Simulation summary

D024 ZrPd3 (P6_3/mmc) by PET-OMAD-S (machine-learned potential) -> formation enthalpy -0.9 eV atom⁻¹ [measured: formation enthalpy -338 kJ/mol]
KRbCdCl2Br2 (Cmcm) by r2SCAN meta-GGA -> formation enthalpy -1.8 eV atom⁻¹
Y3Au2Zn3 (Cmcm) by DFT (PBEsol) -> formation enthalpy -0.6 eV atom⁻¹
Cs2PdTeSe (Pmc21) by AM05 -> formation enthalpy -0.8 eV atom⁻¹
Mo8C3P (P422) by PET-OMat-S (machine-learned potential) -> formation enthalpy 0.1 eV atom⁻¹
Ti3SiGe5 (C2) by PET-MAD-S 1.6 (machine-learned potential) -> formation enthalpy -0.4 eV atom⁻¹
Sn4Se5 (I4/m) by MS-B86bl (remark: doubtful: it includes the strain energy of another functional's geometry) -> formation enthalpy -0.3 eV atom⁻¹
ZrSnS4 (Pmn2_1), two-dimensional structure, 1 layer by DFT-LDA (remark: doubtful: it includes the strain energy of another functional's geometry) -> formation enthalpy -1.0 eV atom⁻¹
V3BC (Cmcm) by DFT-LDA (remark: doubtful: it includes the strain energy of another functional's geometry) -> formation enthalpy -0.6 eV atom⁻¹
SrPd2As3P (Imm2) by MACE-MPA-0 (machine-learned potential) -> formation enthalpy -0.5 eV atom⁻¹
Tl2SeCl2Br4 (I4/m) by r2SCAN meta-GGA (remark: doubtful: it includes the strain energy of another functional's geometry) -> formation enthalpy -0.7 eV atom⁻¹
Be4FeSi (F-43m) by PET-OMat-S (machine-learned potential) -> formation enthalpy -0.3 eV atom⁻¹
CsCdInP2 (C2/m) by DFT (PBEsol) -> formation enthalpy -0.3 eV atom⁻¹
Cs3KAc4Cl16 (R-3m) by r2SCAN meta-GGA -> formation enthalpy -2.6 eV atom⁻¹
Ti2Ni2Al (P4/mbm) by PET-OMat-S (machine-learned potential) -> formation enthalpy -0.5 eV atom⁻¹
CrSeI (P2_1/m) by TM (remark: doubtful: it includes the strain energy of another functional's geometry) -> formation enthalpy -0.6 eV atom⁻¹
HgZn3Se4 (Cm) by DFT (PBEsol) -> formation enthalpy -0.5 eV atom⁻¹
BiTe2 (C2/m) by optB86b-vdW (remark: doubtful: it includes the strain energy of another functional's geometry) -> formation enthalpy -0.1 eV atom⁻¹
MgZr4Cu (P4/mmm) by TM (remark: doubtful: it includes the strain energy of another functional's geometry) -> formation enthalpy -0.1 eV atom⁻¹
tungsten digermanide (WGe2) (I4/mmm) by PET-OMAD-S (machine-learned potential) -> formation enthalpy 0.0 eV atom⁻¹
Al3PAsSb (C222) by SCAN (remark: doubtful: it includes the strain energy of another functional's geometry) -> formation enthalpy -0.5 eV atom⁻¹
tetragonal triuranium silicide by PBEsol+SOC (remark: doubtful: it includes the strain energy of another functional's geometry) -> formation enthalpy -0.2 eV atom⁻¹ [measured: formation enthalpy -22 kcal/mol, or -0.239 eV/atom (298 K)]
Sr2Ca6Ir (Fm-3m) by PET-MAD-S 1.6 (machine-learned potential) -> formation enthalpy -0.1 eV atom⁻¹
Rb2Pd3S4 (Fddd) by r2SCAN+rVV10 (remark: doubtful: it includes the strain energy of another functional's geometry) -> formation enthalpy -0.9 eV atom⁻¹